In the lab, unstrained TeO2 (P212121) shows a volume of 15.23 Å³/atom (diffraction). Calculations on gamma-TeO2 in P212121 (-2.4% uniaxial strain along [100]) with r2SCAN+rVV10 yield a volume of 15 Å³/atom.
In the lab, BAs (F-43m) shows a highest zone-centre phonon of 697.7 cm⁻¹ (zinc blende, single crystal, Raman spectroscopy). Calculations on cubic BAs in F-43m with PBEsol (remark: without LO-TO splitting) yield a maximum zone-center phonon frequency (no LO-TO splitting) of 691 1/cm.
In the lab, unstrained LiO (P63/mmc) shows a highest zone-centre phonon of 790 cm⁻¹ (powder, Raman). With BLYP, we obtain for LiO in P42/mnm, no. 136 (+0.8% uniaxial strain along [100]) (remark: without LO-TO splitting) a maximum zone-center phonon frequency (no LO-TO splitting) of 811 1/cm.
Calculations on Y2Rh3Si in R-3m with HSE12s yield a density of states N(E) averaged over approximately E_F ± 0.2 eV of 0.413 states/eV per atom.
Calculations on ScCa2BiO6 in R3, no. 146 with PBEsol (remark: doubtful) yield an electron effective mass m* of 0.95 m_e.
Calculations on In2AlGaNSb3 in Pmm2, no. 25 with r2SCAN yield a ΔE_f of 0.0 eV/atom.
With r2SCAN+D3(BJ), we obtain for YTiIr2 in P4/mmm, no. 123 a (ρλ)_ab of 14.16 10⁻¹⁶ Ω m² and a bulk resistivity × MFP, c direction of 8.239 10⁻¹⁶ Ω m².
Calculations on Al7P3AsSb3 in R3m, no. 160 with PBEsol (remark: doubtful: the gap is so narrow that the bands may be inverted) yield an electron effective mass m* of 0.37 m_e.
Calculations on MgCdNb2S7 in C2 with r2SCAN+rVV10 (remark: doubtful) yield a direction-averaged hole mass m_h (harmonic mean) of 1.716 m_e.
With PBEsol, we obtain for Nb2ZnC in P63/mmc, no. 194 a lowest zone-center optical phonon frequency (negative if imaginary) of 69.19 1/cm.
Calculations on MnAlPb in Pnma, no. 62 with HSE06 yield a largest local magnetic moment (spin contribution) of 4.319 μ_B.
Calculations on CrMnAl in I4mm, no. 107 with HISS (remark: without LO-TO splitting) yield a maximum zone-center phonon frequency (no LO-TO splitting) of 449 1/cm.